27R-SiC ([1-100] axis strained uniaxially by +3%) was studied in r²SCAN (remark: without LO-TO splitting), where its top zone-centre optical mode equals 952 cm^-1. Experimentally, unstrained SiC (3-layer polytype, F-43m) has a highest zone-centre phonon of 795 cm⁻¹ (Raman).